Computed values

Bi4Sb3Te [P-3m1]; r2SCAN+rVV10; formation energy -0.06 eV/atom
delta2-MoN; r2SCAN meta-GGA; formation energy -0.49 eV/atom; vs experimental value: MoN (phase not stated): formation enthalpy = -17 kcal/mol
BaSrMgO3 [#15]; HSE06 hybrid DFT; formation energy -2.64 eV/atom
Cs3Nd(PO4)2 [#11]; HSEsol; formation energy -2.71 eV/atom
CsCl-type TiAl; r2SCAN meta-GGA; formation energy -0.30 eV/atom; vs experimental value: TiAl (P4/mmm): formation enthalpy = -72.7 kJ/mol, or -0.377 eV per atom
Sr3Sc4O9 [R3]; HSE06 hybrid DFT; formation energy -3.36 eV/atom
Ag4GeO4 [#86]; r2SCAN meta-GGA; formation energy -0.72 eV/atom
ordered Mg0.8Zn0.2Se [#36]; r2SCAN meta-GGA; formation energy -1.34 eV/atom
sulvanite-type Cu3TaS4; r2SCAN meta-GGA; formation energy -0.72 eV/atom
V3Mn2Ru [P4/mmm]; OFR2; formation energy -0.32 eV/atom
Bi4Al7CrO18 [#3]; r2SCAN meta-GGA; formation energy -2.58 eV/atom
CdZn3O4 [P3m1]; r2SCANh; formation energy -1.50 eV/atom
HgCd2Se3 [Fdd2]; r2SCANh; formation energy -0.63 eV/atom
Fe3AlSi2 [#164]; r2SCAN meta-GGA; formation energy -0.28 eV/atom
Sc2CoAl8 [#123]; r2SCAN meta-GGA; formation energy -0.48 eV/atom
V2O5 [P4/n]; HSEsol; formation energy -2.39 eV/atom; vs experimental value: V2O5 (Pmmn): formation enthalpy = -373 kcal/mol (298 K)
half-Heusler ScNiSb; r2SCAN meta-GGA; formation energy -0.98 eV/atom
La4GeP2 [I-42d]; r2SCAN+rVV10; formation energy -1.35 eV/atom
CuMg14CdO16 [#47]; r2SCAN+U; formation energy -2.76 eV/atom
WRh5 [#189]; r2SCAN meta-GGA; formation energy -0.18 eV/atom
Ga4GeSb2S [#121]; r2SCAN+rVV10; formation energy -0.24 eV/atom
InZr3N2 [#194]; GGA-PBEsol; formation energy -1.44 eV/atom
YAlCO [#186]; r2SCAN+rVV10; formation energy -1.88 eV/atom
LaPaTe4 [#166]; r2SCANh; formation energy -1.34 eV/atom
CdPt3O6 [#65]; HSE06 hybrid DFT; formation energy -0.70 eV/atom
Hg2ZnTe2S [#36]; r2SCAN+rVV10; formation energy -0.34 eV/atom
Hf5BN4 [#87]; r2SCAN meta-GGA; formation energy -1.75 eV/atom
LaZnAl3 [#107]; r2SCAN meta-GGA; formation energy -0.47 eV/atom
monoclinic InTaO4; r2SCAN meta-GGA; formation energy -2.64 eV/atom
Ba4GaSn3 [Pmm2]; r2SCAN+rVV10; formation energy -0.77 eV/atom
Mg2NiWO6 [#146]; r2SCAN+U+rVV10; formation energy -2.38 eV/atom
FeSi [#221]; r2SCAN meta-GGA; formation energy -0.27 eV/atom; vs experimental value: FeSi (P213): formation enthalpy = -76.9 kJ/mol (298 K)